First-principles data

With HSE, we obtain for tetragonal Mn2KPSe (space group I4mm) a calculated band gap of 1.74 eV. With r²SCAN, we obtain for rhombohedral PtB (space group R-3m) a calculated band gap of 0.00 eV. With r²SCAN+rVV10, we obtain for monoclinic CaSbSe2I (space group C2/m) a calculated band gap of 1.44 eV. With HSE, we obtain for monoclinic Zr5Ba5Ge2S19 (space group P21/m) a calculated band gap of 1.86 eV. With HSE, we obtain for tetragonal Al2BaO4 (space group I-4) a calculated band gap of 5.86 eV. In the lab, Al2BaO4 (P63) shows a band gap of 5.8 eV (approximate). With r²SCAN+rVV10, we obtain for perite BiPbO2Cl a calculated band gap of 2.46 eV. In experiments on BiPbO2Cl (Cmcm), the optical gap is 2.45 eV (at an unstated temperature, by diffuse reflectance, on a powder). Calculations on triclinic ZrO2SCl4 (space group P-1) with HSE yield a calculated band gap of 3.44 eV. With G0W0 with spin-orbit coupling, we obtain for Sr2LuSbO6 (space group R-3) a calculated band gap of 6.06 eV.